Within r2SCAN+rVV10, LuAgBr4 [P2/c, No. 13] is found to have a cell volume per atom of 29.3 Å³/atom. Within DFT-PBE, Sc3CrN4 [Pm-3m] is found to have a cell volume per atom of 10.8 Å³/atom. MgZrNiCd [F-43m] was studied in r2SCAN+rVV10, where its cell volume per atom equals 16.8 Å³/atom. Within DFT-r2SCAN, Li9Ge2 [C2/m, No. 12] is found to have a cell volume per atom of 15.7 Å³/atom. Within r2SCAN+rVV10, BaThBr6 [C2/m, No. 12] is found to have a cell volume per atom of 33.7 Å³/atom. Pd4In3Ga [Pm-3m] was studied in DFT-r2SCAN, where its cell volume per atom equals 19.3 Å³/atom. Within DFT-r2SCAN, Na3MgSbO5 [C2/m] is found to have a cell volume per atom of 11.3 Å³/atom. Within DFT-r2SCAN, OsOF3 [Cc, No. 9] is found to have a cell volume per atom of 12.6 Å³/atom. Measurements on Mo3Os (Pm-3n) find a volume of 15.33 Å³/atom (diffraction). A15 Mo3Os [Pm-3n, No. 223] was studied in DFT-r2SCAN, where its cell volume per atom equals 15.3 Å³/atom. Within DFT-HSE06, Lu2GeO5 [Cmc2_1, No. 36] is found to have a cell volume per atom of 13.1 Å³/atom. Lu3TlC [Pm-3m, No. 221] was studied in DFT-r2SCAN, where its cell volume per atom equals 21.4 Å³/atom. Within DFT-r2SCAN, Na5N8 [I4/mmm, No. 139] is found to have a cell volume per atom of 14.1 Å³/atom. Within r2SCAN+rVV10, LiBa2AuSb2 [P-6m2, No. 187] is found to have a cell volume per atom of 31.0 Å³/atom. Experimentally, CF (I41/a) has a volume of 12.62 Å³/atom (125 K, diffraction). Within r2SCAN+rVV10, graphite fluoride (CF) [P-3m1, No. 164] is found to have a cell volume per atom of 8.1 Å³/atom. Na2BeGe3 [Pmm2, No. 25] was studied in r2SCAN+rVV10, where its cell volume per atom equals 21.1 Å³/atom. Within DFT-PBE, Fe2Co4AlSi [P4/mmm, No. 123] is found to have a cell volume per atom of 11.4 Å³/atom.